| Compound | Space group | Method | Result | measured |
|---|---|---|---|---|
| Ru4Tb3Si12 | Cmce | r²SCAN | g(EF) 0.21 per eV per atom | - |
| Cu3P11 | Cm | r2SCAN shifted to the HSE06 gap | refractive index for 589 nm light polarised at an angle of 20° to the a-axis 4.13; refractive index n for 589 nm light polarised at 50° to the c axis 4.15; n (E ∥ b, λ = 589 nm) 4.20 | - |
| arsenolite (As4O6) | Fd-3m | r2SCAN+rVV10 | bulk modulus B0 14 GPa | bulk modulus 10.78 GPa (high-pressure XRD) |
| BaIrZnAl2 | P4/mmm | r²SCAN | formation energy -0.54 eV per atom | - |
| CsTlNpTe3 | P21/m | r2SCAN+rVV10 | calculated band gap in the presence of spin-orbit coupling 0.00 eV | - |
| AgYGe | F-43m | r²SCAN | calculated VBM–CBM gap 0.00 eV | - |
| GaScNiO4 | Imma | r2SCAN+U | effective mass of holes in the a direction 0.75 mₑ; hole effective mass along the b axis 6.1 mₑ | - |
| Sr2Ni3PtGe4 | P-4m2 | r²SCAN | ωp 4.60 eV; Fermi velocity vF (rms) 5.30 ×10⁵ m/s; figure of merit ρ0λ 12.7 ×10⁻¹⁶ Ω m²; lowest Drude plasma frequency 3.15 eV; ħω_p (max) 5.17 eV; product of resistivity and electron mean free path along the most favourable axis 9.65 ×10⁻¹⁶ Ω m² | - |
| FeCuP2O7 | P1 | r2SCAN+U | effective mass of holes at 5° to the c-axis 10 mₑ; mh at 14° to the (100) plane normal 24 mₑ | - |
| Pa2Cs3Se5F2 | I4/mmm | r2SCAN+rVV10 | density of states at the Fermi energy including spin-orbit interaction 0.93 per eV per atom | - |
| Zn3AsAt3 | Pm | r2SCAN+rVV10 | formation energy -0.38 eV per atom | - |
| NpTlH2Cl8 | P-1 | r2SCAN+rVV10 shifted to the HSE06 gap | calculated excess of the optical onset over the energy gap 0.18 eV; direct absorption onset at α = 10 μm⁻¹ 3.58 eV; optical absorption coefficient for vertical transitions at a wavelength of 589 nm 0.00 per μm; limiting efficiency of a 0.5-micrometre-thick solar cell based on the direct absorption spectrum 3.4 % | - |
| SnZnAu14 | P4/mmm | r²SCAN | unscreened free-carrier plasma energy ħω_p 6.78 eV; lowest unscreened intraband plasma energy over electric-field directions 6.48 eV; −Re(ε)/Im(ε) at a wavelength of 633 nm 1.7; αs (opaque sample) 22 %; visible light transmission (VLT) through a 10 nm film 45 %; hyperbolic bandwidth 0.00 eV | - |
| BaCu2GeS4 | I222 | r²SCAN | band gap pressure coefficient -95.3 meV/GPa; calculated volumetric deformation potential of the energy gap 3.13 eV; calculated aV (lowest direct gap) 3.13 eV; bulk modulus −V(∂P/∂V) 32.9 GPa | - |
| SnTh2Cs2Te6 | C2/m | r2SCAN+rVV10 | magnitude of the Th quadrupole coupling constant 365 MHz; highest pure quadrupole resonance frequency of thorium 109 MHz; principal EFG component Vzz at the Sn site -2.80 ×10²¹ V/m²; asymmetry parameter η of the Sn EFG tensor 0.24 | - |
| Np2Pa2S7 | Cm | r2SCAN shifted to the HSE06 gap | refractive index extrapolated to infinite wavelength 4.10; ε_inf 16.8; real refractive index (589 nm) 2.74; long-wavelength refractive-index anisotropy 1.216; birefringence Δn at 589 nm 0.612; direct absorption onset at α = 1 μm⁻¹ 0.63 eV | - |
| CrAuF6 | R-3 | HSE | calculated VBM–CBM gap 2.32 eV | - |
| Cd2PbK3F9 | P-3m1 | r²SCAN | principal EFG component Vzz at the Pb site -15.5 ×10²¹ V/m²; asymmetry parameter η of the Pb EFG tensor 0.00; principal EFG component Vzz at the Cd site 1.62 ×10²¹ V/m²; asymmetry parameter η of the Cd EFG tensor 0.00 | - |
| Bi2YTl3Se6 | C2/m | r2SCAN+rVV10 | formation energy -0.87 eV per atom | - |
| SrCu2Sb2 | C2/m | r²SCAN | 3d orbital population per Cu atom (occupied states) 9.8; centre of gravity of the occupied Cu 3d states with respect to the Fermi energy -3.29 eV; 5s orbital population per Sb atom (occupied states) 1.7; centre of gravity of the occupied Sb 5s states with respect to the Fermi energy -9.87 eV; 5p orbital population per Sb atom (occupied states) 4.1; centre of gravity of the occupied Sb 5p states with respect to the Fermi energy -3.35 eV | - |
| Bi3Fe2 | R-3c | r²SCAN | shear modulus 31.1 GPa; elastic modulus (E) 78.7 GPa; transverse contraction ratio 0.27; ρ 10.3 g/cm^3; bulk modulus −V(∂P/∂V) 56.2 GPa; Ranganathan–Ostoja-Starzewski anisotropy index 0.43 | - |
| YSr3Te4 | Cmmm | r2SCAN+rVV10 | formation energy -1.89 eV per atom | - |
| Cr2ScNa3S6 | C2/m | r²SCAN | electron mass parallel to the a-axis 3.2 mₑ; electron effective mass me* along the b direction 3.5 mₑ | - |
| Bi4YS7 | Cm | r2SCAN+rVV10 | average Bader charge of Y 2.03 e; average Bader charge of Bi 1.28 e; average Bader charge of S -1.02 e | - |
| IrCoAsO6 | P-31c | r2SCAN+U | abs(m_spin) on Co (SOC) 2.60 μB; abs(m_spin) on Ir (SOC) 0.65 μB; total spin moment M_spin with spin–orbit coupling (SOC) 1.20 μB per formula unit | - |
| Nb2TiP | Cmcm | r²SCAN | σ_abs/V for a small spherical nanoparticle in water at λ = 400–700 nm 11 μm²/μm³; σ_abs/V for a small spherical nanoparticle in water at λ = 700–1350 nm 4.1 μm²/μm³ | - |
| GaFe4Hf | F-43m | r²SCAN | bulk modulus B0 109 GPa | - |
| Fe3CaF9 | P21/m | r2SCAN+U | bulk modulus B0 70 GPa | - |
| PdRbIO6 | P312 | HSE | calculated VBM–CBM gap 3.34 eV | - |
| InLaBr | R-3m | r2SCAN+rVV10 | magnitude of the In quadrupole coupling constant 53.5 MHz; highest pure quadrupole resonance frequency of indium 8.92 MHz; principal EFG component Vzz at the Br site -3.75 ×10²¹ V/m²; asymmetry parameter η of the Br EFG tensor 0.00; magnitude of the Br quadrupole coupling constant 28.0 MHz; highest pure quadrupole resonance frequency of bromine 14.0 MHz | - |
| CrCeB4 | Pbam | r²SCAN | 2p orbital population per B atom (occupied states) 2.4; centre of gravity of the occupied B 2p states with respect to the Fermi energy -4.28 eV | - |
| Cu9Zn2Ga | P4/mmm | r²SCAN | 450 nm reflectance 53 %; 550 nm reflectance 64 %; 633 nm reflectance 85 %; 650 nm reflectance 88 % | - |